First-principles data

Nb3WS6 (space group R3); r²SCAN (remark: doubtful: it includes the strain energy of another functional's geometry); formation energy: -1.00 eV/atom
CaCoSb₂ (calcium cobalt antimonide) (space group P4/nmm), under an applied pressure of 8 GPa; GGA-PBEsol; change in volume: -10.77 %
intermetallic Ni₅In₂ (space group Cccm); WC (remark: doubtful: it includes the strain energy of another functional's geometry); formation energy: -0.07 eV/atom
Ti2MnAu2CoAl2 (space group P-4m2); PET-OMat-S (machine-learned potential); bulk modulus: 139 GPa
intermetallic La₂Y₄Li₅Cu (space group I4/mmm); SevenNet-l3i5 (machine-learned potential); elastic constant C44: 10.25 GPa; Poisson's ratio (Hill average): 0.365; longitudinal speed of sound in a polycrystal: 3.452 km/s; transverse speed of sound in a polycrystal: 1.593 km/s; elastic Debye temperature: 180.2 K
Sr₃Bi₂Se₄Te₂ (space group R3̄m); r2SCAN+D3(BJ); bulk modulus: 36 GPa
Nb2Co3Cu (space group R-3m), -1% biaxial strain in the (10-10) plane; revTPSS; density of states within about 0.2 eV of the Fermi level: 1.315 states/eV per atom
1T'-TaTe2 (space group C2/m), -3% biaxial strain in the (100) plane; r2SCAN+D3(BJ); lattice constant a: 15.10 Å; lattice constant b: 3.552 Å; lattice constant c: 9.159 Å; density: 9.397 g/cm³; mean distance to the nearest neighbour: 2.729 Å; shortest distance from Ta to its first shell of neighbours: 2.659 Å [lab value: TaTe2 (C2/m): a = 14.76, b = 3.63, c = 9.32 Å (X-ray diffraction at room temperature, on the paper's own axes); unstrained TaTe2 (C2/m): density 9.4 g/cm³]
intermetallic BaSrPt₂Zn₃ (space group Cm), at the lattice parameters of BaSrPt₂Al₃; r²SCAN; density of states within about 0.2 eV of the Fermi level: 0.479 states/eV per atom
ZrPtSi (zirconium platinum silicide) (space group Pnma), uniaxial strain ε = +2% along [001]; r²SCAN; volume: 16.5 Å³/atom [lab value: unstrained ZrPtSi (Pnma): volume 16.17 Å³/atom (295 K, diffraction)]
ordered Ta₁.₅Nb₁.₅In (space group I4mm); r²SCAN; volume: 18.8 Å³/atom
Ti₂NbRuN₄ (titanium niobium ruthenium nitride) (space group P6̄m2); MS-PBEl; formation energy: -0.72 eV/atom
intermetallic Rh₅Sn₃ (space group Cmmm); PET-MAD-S 1.6 (machine-learned potential); shear modulus (Hill average): 63.38 GPa; Young's modulus (Hill average): 168.2 GPa; Poisson's ratio (Hill average): 0.327; longitudinal speed of sound in a polycrystal: 4.667 km/s; transverse speed of sound in a polycrystal: 2.367 km/s; elastic Debye temperature: 313.6 K
intermetallic NiCuAl₄ (space group C2/m); MACE-MPA-0 (machine-learned potential); volume: 13.9 Å³/atom
intermetallic HfZrAl (space group P6₃/mmc); MACE-MPA-0 (machine-learned potential); shear modulus (Hill average): 58.52 GPa; Young's modulus (Hill average): 149.2 GPa; elastic constant C11: 183.0 GPa; elastic constant C12: 91.71 GPa; elastic constant C13: 58.51 GPa; elastic constant C33: 212.1 GPa
GeI₃ (space group R3̄), under an applied pressure of 8 GPa; PBE0; theoretical band gap: 2.72 eV
Cs2Zn3Cd5P2As4 (space group Fmm2); HSE; theoretical smallest direct gap: 0.877 eV
MgZn₂F₆ (magnesium zinc fluoride) (space group P3̄1m); HSE; theoretical band gap: 6.95 eV
FeGe₂ (iron germanide) (space group I4/mcm); PBEsol+DMFT; largest lasting moment of a d shell in the paramagnet: 0.915 μB; largest instantaneous moment of a d shell: 1.892 μB; mass enhancement of the quasiparticles: 2.570
AgZrNO (space group P4/mmm), at 10 GPa; r2SCAN-L; density of states within about 0.2 eV of the Fermi level: 0.230 states/eV per atom; mean Fermi velocity: 6.137 10⁵ m/s
intermetallic FeZn₇ (space group Fm3̄m); WC; magnetic moment: 0.22 μB/atom
intermetallic TiRh₃ (space group P6₃/mmc); r²SCAN; formation energy: -0.65 eV/atom
BaHfV₂O₈ (barium hafnium vanadium oxide) (space group P3̄m1); vdW-DF-C09; volume: 16.4 Å³/atom
B₆P₅Sb (space group Cm); GFN1-xTB (tight binding); volume: 12.7 Å³/atom